Simulation summary

formula; space group; system; method; bulk modulus K [GPa]; measured
cubic ordered ScSe₀.₇₅S₀.₂₅; Pm3̄m; -; GGA-PBEsol; 96; -
β1-NiZn; P4/mmm; -; GGA-PBEsol; 173; -
B1 AgCl; -; 4 GPa; PET-OMAD-S (machine-learned potential); 75; AgCl (Fm-3m) at ambient pressure: bulk modulus 44 GPa
zinc-blende AlN; -; -; GGA-PBEsol; 202; AlN (4-coordinated, P63mc): bulk modulus 194 GPa
Hf2TaC3; P-3m1; -; DFT-LDA; 297; -
tetragonal Cs-Bi compound CsBi; P4/mmm; -; r²SCAN; 22; -
NiCuAl3; P3m1; -; PET-OMat-S (machine-learned potential); 120; -
tetragonal Ta-Ru-Ni-Al compound TaRuNiAl; P4mm; -; GGA-PBEsol; 210; -